Calculations on GdCl3 (space group P63/m) with DFT (PBE) yield a volume of 25.2 Å³/atom. Experimentally, it has a volume of 24.09 Å³/atom (diffraction).

With DFT (r2SCAN), we obtain for Sr₆NiZn₃ (space group C2/m, no. 12) a volume of 35.2 Å³/atom.

Calculations on HoAsS (space group Pnma, no. 62) with DFT (PBE) yield a formation energy of -1.56 eV/atom.

Calculations on AgAlSi₂S₆ (space group P4₂/m, no. 84) with DFT (PBE) yield a formation energy of -0.69 eV/atom.